Simulation summary

SnK2Te3 [No. 64], (010) in-plane biaxial strain of -2.25% by PBE+D3 => volume 35.6 Å³/atom; vs measured: unstrained SnK2Te3 (Cmce): volume = 36.01 Å³/atom (170 K, diffraction)
ZrRbCsF6 [No. 164], P-3m1 chemical order, 0% hetero-pairs by GGA-PBEsol => volume 18.2 Å³/atom
Co (cobalt metal) [No. 225] by SCAN => volume 10.8 Å³/atom; vs measured: volume = 11.13 Å³/atom (diffraction)
Pt5Ga3 [Cmmm], at 10 GPa by GGA-PBE => volume 14.6 Å³/atom; vs measured: Pt5Ga3 (Cmmm) at ambient pressure: volume = 14.74 Å³/atom (diffraction)
RuCrO3 [No. 161] by vdW-DF-cx (remark: not the ground state) => volume 9.8 Å³/atom
GaAlY2O6 [No. 146] by GGA-PBEsol => volume 11.6 Å³/atom
ordered Hf0.5Zr0.5N [No. 187] by PET-OMat-S (machine-learned potential) => volume 11.9 Å³/atom
Li7AgO4 [No. 8] by rev-vdW-DF2 => volume 9.4 Å³/atom
VPbN2 [No. 166], pressurized to 8 GPa by PET-OMat-S (machine-learned potential) => volume 12.3 Å³/atom
TaNbCN [P3m1], +0.5% biaxial strain in the (0001) plane by PET-OMat-S (machine-learned potential) => volume 11.1 Å³/atom
half-Heusler lithium zinc arsenide [No. 216] by SevenNet-l3i5 (machine-learned potential) => volume 17.8 Å³/atom
cassiterite (tin(IV) oxide), (001) in-plane biaxial strain of +0.5% by GGA-PBE => volume 12.7 Å³/atom; vs measured: unstrained SnO2 (P42/mnm): volume = 11.91 Å³/atom (diffraction)
KO3Cl [No. 62] by MACE-MPA-0 (machine-learned potential) => volume 19.2 Å³/atom; vs measured: volume = 17.35 Å³/atom (296 K, diffraction)
Pb3Ba [No. 166], [0001] axis strained uniaxially by +1% by DFT-LDA => volume 31.5 Å³/atom
In4AlN4As [Imm2] by rev-vdW-DF2 => volume 17.0 Å³/atom
AlScY2O6 [No. 148] by rSCAN => volume 11.3 Å³/atom
CsCl-type CoBe by revTPSS => volume 8.5 Å³/atom; vs measured: volume = 8.85 Å³/atom (diffraction)
Cd4S2SeTe [No. 47] by r²SCAN => volume 23.1 Å³/atom
MgPb6Se7 [No. 166] by MACE-MPA-0 (machine-learned potential) => volume 28.8 Å³/atom
ordered Mg0.5Hg0.5S [No. 160] by r2SCAN+rVV10 => volume 21.7 Å³/atom
CdSiAs2 [P3m1] by DFT-LDA => volume 23.7 Å³/atom
Ta3PbC2Ge2 [No. 35] by r²SCAN => volume 19.9 Å³/atom
Te (tellurium) [No. 123] by DFT-LDA => volume 31.4 Å³/atom; vs measured: Te (P3121): volume = 34.00 Å³/atom (diffraction)
InBAlAs3 [No. 8] by GGA-PBEsol => volume 20.9 Å³/atom
KO3Br [No. 160], [1-100] axis strained uniaxially by +0.8% by PET-OMat-S (machine-learned potential) => volume 19.0 Å³/atom; vs measured: unstrained KO3Br (R3m): volume = 16.95 Å³/atom (diffraction)
Ge3Si2C [P3m1] by GGA-PBE => volume 18.9 Å³/atom
Sn2MgGeO4 [No. 8] by rev-vdW-DF2 => volume 15.3 Å³/atom
willemite-II Si3N4 [I-43d] by SCAN => volume 9.5 Å³/atom; vs measured: Si3N4 (P63/m): volume = 10.39 Å³/atom (200 K, diffraction)
Al2CuNi [No. 8] by SevenNet-0 (machine-learned potential) => volume 12.8 Å³/atom
CuPt-ordered Ga0.5In0.5Sb [No. 160] by PET-OMat-S (machine-learned potential) => volume 33.3 Å³/atom
rhombohedral Sb [R-3m] by PET-MAD-S 1.6 (machine-learned potential) => volume 31.7 Å³/atom; vs measured: volume = 29.96 Å³/atom (4 K, diffraction)
Ge2Sb2S5 [Cm] by PET-OMat-S (machine-learned potential) => volume 24.4 Å³/atom